Calculated properties

- Si4C3Ge (space group Pmm2), +1% biaxial strain in the (001) plane: HSE06 theoretical bandgap 0.0 eV
- RaAlInTe4 (radium aluminum indium telluride) (space group I222), uniaxially strained by -1.2% along [100]: HSE06 theoretical minimum direct energy gap 2.244 eV, elastic strain energy 0.778 meV/atom, σ (uniaxial, tension positive) -0.546 GPa
- HfZr2TiO8 (hafnium zirconium titanium oxide) (space group Cmm2): GGA-PBEsol mean atomic volume 12 Å³/atom
- K-Sr-Ca compound KSr2Ca3 (space group P4/mmm): PET-MAD-S 1.6 (machine-learned potential) mean atomic volume 51 Å³/atom
- CdSn4Te5 (cadmium tin telluride) (space group I4/mmm): PET-OMat-S (machine-learned potential) second-order elastic constant C44 12.08 GPa, Poisson's ratio (Voigt–Reuss–Hill average) 0.282, aggregate compressional wave velocity V_P 3.260 km s⁻¹, shear sound speed (polycrystalline) 1.795 km s⁻¹, elastic Debye temperature θ_D 187.4 K
- PbCd2Hg2Se5 (lead cadmium mercury selenide) (space group I-4m2): r²SCAN electron effective mass 0.14 m_0
- ScSi2 (scandium silicide) (space group Cmcm): r²SCAN electrical resistivity at 300 K 17 μΩ cm
- Mg-Hg-Rh-Ni compound MgHg3RhNi (space group C2/m): PET-OMat-S (machine-learned potential) formation energy -0.1 eV atom⁻¹
- Ag2In2GeO6 (space group C2/m): B3LYP mean atomic volume 15 Å³/atom
- AuS2Cl (space group C2221), lattice fixed to that of AuS2Br: DSH theoretical minimum direct energy gap 2.324 eV
- Nb-Cu compound NbCu3 (space group I4/mmm): r²SCAN density of states within about 0.2 eV of the Fermi energy 0.365 states/eV per atom, ⟨v_F⟩ 4.173 10⁵ m/s, directionally averaged bare plasma frequency 3.662 eV, ħω_p,ab 3.674 eV, ħω_p,c 3.638 eV, direction-averaged ρλ 17.13 10⁻¹⁶ Ω m²
- CsNaAu2F8 (cesium sodium gold fluoride) (space group Imm2): r²SCAN (remark: doubtful: it relaxed to a cell whose proportions differ from the given one's by over 8%; without LO-TO splitting) highest-frequency Γ mode without LO–TO splitting 607 cm-1
- Ba-Mg-Cu compound BaMgCu (space group P4/nmm): r²SCAN formation energy 0.0 eV atom⁻¹
- Ti-Ir-Au compound Ti4IrAu (space group P4/mmm): HSE06 mean atomic volume 16 Å³/atom
- Ag3C3N3TeS2 (space group Cm): HSE06 maximum phonon frequency at Γ (simulation cell) 2271 cm-1, enthalpy of mixing ΔH_mix from the R3m end members AgCNS and AgCNTe 3.410 meV/atom
- H2Sn2SOI2 (space group Cm): r²SCAN+rVV10 electron effective mass 0.42 m_0
- wurtz-stannite AgCd2GaSe4 (space group Pmn21): GGA-PBEsol theoretical bandgap 0.4 eV; vs experiment: band gap 1.7 eV (293 K, optical absorption edge)
- AlAsO4 (space group Fd-3m): GGA-PBEsol bulk modulus 206 GPa; vs experiment: AlAsO4 (trigonal, P3121): bulk modulus 36 GPa
- Zn-Ga compound Zn2Ga (space group P-3m1): LDA mean atomic volume 15 Å³/atom
- Ca2La4Sn2AsN (space group I4/mmm): SevenNet-l3i5 (machine-learned potential) wavenumber of the lowest-lying optical phonon at the Brillouin zone centre (negative if imaginary) -49.84 cm-1
- V2MoN3 (space group R32): OFR2 mean atomic volume 9 Å³/atom
- AlB2-type ScB2 (space group P6/mmm), +1.6% biaxial strain in the (0001) plane, other dimensions held: HSE06 wavenumber of the lowest-lying optical phonon at the Brillouin zone centre (negative if imaginary) 404.3 cm-1
- Cs2K2H3Br (space group Pmmm): HSE06 theoretical bandgap 3.6 eV
- V2TiReS8 (vanadium titanium rhenium sulfide) (space group Pmm2): vdW-DF2 mean atomic volume 20 Å³/atom